Ti3Nb2Al2C3 [R3m], neutral C vacancy (site 1 of 3), 40-atom cell
functional: DFT-PBEsol
density of states within about 0.4 eV of the Fermi level: 0.408 states/eV per atom

CuPt$_5$ [C2/m], (110) surface plane, 8.0 Å thick film
functional: HSEsol
work function: 5.35 eV

Ru [R-3m], (0001) surface, 10.7 Å film
functional: DFT-r2SCAN
calculated band gap: 0.00 eV
expt.: bulk Ru (P63/mmc): band gap 0 eV (a metal, no gap)

AlC$_2$Nb$_4$P [P$\bar{6}$m2], substitutional germanium on the aluminum site (Ge$_{Al}$), 1 out of 4
functional: DFT-r2SCAN
substitution energy: 0.08 eV

rhombohedral trinickel diselenide [R32], (0001) surface plane, 14.2 Å thick film
functional: PBEsol+DMFT
largest lasting moment of a d shell in the paramagnet: 0.250 μB
largest instantaneous moment of a d shell: 1.052 μB
mass enhancement of the quasiparticles: 1.749

Cu$_4$Ni$_5$Pd$_3$Sn$_4$ [Pmmm]
functional: DFT-HSE06
density of states within about 0.4 eV of the Fermi level: 0.388 states/eV per atom
energy of mixing from Pd2CuSn and Ni2CuSn in the Pmmm structure: 23.91 meV/atom

AuCoIr$_2$La$_6$ [R3], substitutional rhodium on the iridium site (Rh$_{Ir}$) (next to 1 Au and 6 La), 1 out of 6
functional: DFT-HSE06
substitution energy: -0.05 eV

Ag$_2$BaGaSn [P4/nmm], (100) surface plane, 4.7 Å thick film
functional: DFT-r2SCAN
density of states within about 0.2 eV of the Fermi level: 0.510 states/eV per atom

Hg$_2$SeTe [P$\bar{4}$m2], (100) surface plane, 6.7 Å thick film
functional: HISS+SOC
calculated band gap: 1.40 eV

Cs$_2$I$_3$Rb [Immm]
functional: DFT-HSE06
calculated smallest direct gap: 4.811 eV

tantalum digermanide [P3$_1$12], neutral germanium vacancy (V$_{Ge}$), supercell of 27 atoms
functional: AM05
density of states within about 0.4 eV of the Fermi level: 0.332 states/eV per atom

Co$_2$Ni$_5$Pd$_2$, film with its surfaces parallel to the (100) planes, roughly 10 angstroms thick, using the ordered phase's crystallographic axes, outermost cobalt atoms replaced by manganese
functional: WC
density of states within about 0.2 eV of the Fermi level: 1.149 states/eV per atom
spin polarisation near the Fermi level: -67.67 %
largest spin moment on one atom: 4.141 μB